Compound  Symmetry  System  Functional  Remark  Result  measured
Mo2W  C2/m, no. 12  (001) in-plane biaxial strain of -1%  GGA-PBEsol  -  longest W bond length in the first coordination shell 2.727 angstrom; out-of-plane strain normal to (001) 0.876 %  -
Cu4Ni  C2/m, no. 12  -  GGA-PBE  -  smallest first-neighbour distance of nickel 2.528 angstrom; longest Ni bond length in the first coordination shell 2.559 angstrom  -
Nb3Ta2N5  R-3m, no. 166  at 10 gigapascals  r²SCAN  -  density of states within about 0.2 eV of the Fermi energy 0.422 states/eV per atom  -
Sn3Si  P3m1, no. 156  -  LAK  doubtful: it includes the strain energy of another functional's geometry  enthalpy of formation 0.2 eV atom⁻¹  -
SiSn  Pmma, no. 51  -  GFN1-xTB (tight binding)  without LO-TO splitting  ω_max(Γ) 459 cm-1  -
Mo3WS8  P-6m2, no. 187  -  HSE06@PBE  -  calculated E_g (direct) 2.263 eV  -
BiKF4  R-3m, no. 166  -  GGA-PBEsol  doubtful  conduction-band effective mass 1.32 m_0  -
rock-salt zirconium(III) nitride  -  (001) in-plane biaxial strain of -1.5%  GGA-PBEsol  -  atomic volume 12 A^3/atom  unstrained ZrN (Fm-3m): volume = 11.99 Å³/atom (diffraction)
NbTaO5  Pmm2, no. 25  (001) in-plane biaxial strain of +2%  HSE06@PBE  -  calculated E_g (direct) 4.016 eV  -
HgCaGeSb2  P-6m2, no. 187  biaxially strained by -2.4% in the (0001) plane, cell otherwise fixed  r²SCAN  -  mean nearest-neighbour (NN) spacing 2.782 angstrom; smallest first-neighbour distance of mercury 2.758 angstrom; longest Hg bond length in the first coordination shell 2.776 angstrom  -
TaAl2  Fm-3m  -  EAM (force field)  -  atomic volume 22 A^3/atom  -
Co2CaO4  Fd-3m, no. 227  -  PBEsol+U  -  conduction-band effective mass 1.19 m_0  -
TiHf2S3Se3  Cm, no. 8  (001) in-plane biaxial strain of +1.5%  HSE  -  calculated band gap 0.9 eV  -
Ga4ZnCdO8  F-43m, no. 216  (110) in-plane biaxial strain of -2.4%  HSE06@PBE  -  calculated E_g (direct) 3.629 eV  -
AlScN2  P4/mmm, no. 123  uniaxially strained by +1% along [100]  B3LYP  -  calculated E_g (direct) 2.266 eV  -
IrNbGe  Pnma, no. 62  (001) in-plane biaxial strain of -0.75%  MACE-MPA-0 (machine-learned potential)  -  atomic volume 16 A^3/atom  unstrained IrNbGe (Pnma): volume = 15.52 Å³/atom (diffraction)
SnCuO2  P4mm, no. 99  -  PBE+D3(BJ)  -  density of states within about 0.2 eV of the Fermi energy 0.456 states/eV per atom; ⟨v_F⟩ 3.253 10⁵ m/s  -
Sn3ZnO4  P4mm, no. 99  at 1 gigapascals  LDA  -  calculated band gap 0.7 eV  -
K2Zn6O7  P42/mnm  -0.75% biaxial strain in the (100) plane  GGA-PBEsol  doubtful: the cell's symmetry or starting geometry may have kept it from a lower structure  calculated E_g (direct) 0.795 eV  -
Zn5MgS5Te  P3m1, no. 156  -  PW91  doubtful: it includes the strain energy of another functional's geometry  enthalpy of formation -0.8 eV atom⁻¹  -
HfWN2  P-6m2  -  PET-MAD-S 1.6 (machine-learned potential)  -  atomic volume 11 A^3/atom  -
GaSbSTe2  Pm, no. 6  -  r²SCAN  doubtful: it includes the strain energy of another functional's geometry  enthalpy of formation -0.2 eV atom⁻¹  -
CuScO2 (copper scandium oxide)  R-3m, no. 166  cell parameters taken from CuInO2  PET-OMat-S (machine-learned potential)  without LO-TO splitting  ω_max(Γ) 605 cm-1  -
BiSbS2  P3m1  +2.4% biaxial strain in the (0001) plane  PBE+D3(BJ)  -  unit-cell edge length a 4.147 angstrom; unit-cell parameter c 21.04 angstrom; mass density 6.278 g/cm³; mean nearest-neighbour (NN) spacing 2.804 angstrom; smallest first-neighbour distance of sulfur 2.736 angstrom; longest S bond length in the first coordination shell 3.004 angstrom  -
AlYPAs  Pmm2, no. 25  -  GGA-PBEsol  -  hole effective mass (harmonic mean over directions) 0.776 m_0  -
VHf2O6  P-3m1, no. 164  -  r²SCAN  -  total magnetic moment per atom 0.1 Bohr magnetons per atom  -
Ge (germanium)  Ia-3, no. 206  (111) in-plane biaxial strain of -3%  Tersoff (force field)  -  energy difference ΔE with respect to the unstrained lattice 16.37 meV per atom; average in-plane normal stress (+ tensile, − compressive) -4.235 GPa  -
CoFeB2  Pmn21, no. 31  -  WC  -  density of states within about 0.2 eV of the Fermi energy 0.594 states/eV per atom; degree of spin polarisation around E_F -66.77 %; maximum site-projected spin moment 1.237 μ_B  -
Sn6V6Ta  P6/mmm, no. 191  -  GGA-PBE  -  maximum site-projected spin moment 0.000 μ_B  -
Ti2LaKO6  Fm-3m, no. 225  -  GGA-PBEsol  -  E − E(Pmm2 ordering) 55.64 meV per atom  -
Mg2Sr2Li2O5  P-3m1, no. 164  -  rigid-ion Morse (force field)  -  lowest zone-center optical phonon frequency (negative if imaginary) 90.57 cm-1  -
MnTe (manganese monotelluride)  P63/mmc, no. 194  at 1 gigapascals  GGA-PBEsol  -  unit-cell edge length a 3.957 angstrom; unit-cell parameter c 6.184 angstrom; mass density 7.229 g/cm³; mean nearest-neighbour (NN) spacing 2.759 angstrom  MnTe (NiAs type, P63/mmc) at ambient pressure: a = 4.12, c = 6.7 Å (composition may deviate from nominal); MnTe (hexagonal, P63/mmc) at ambient pressure: density = 6 g/cm³ (298 K)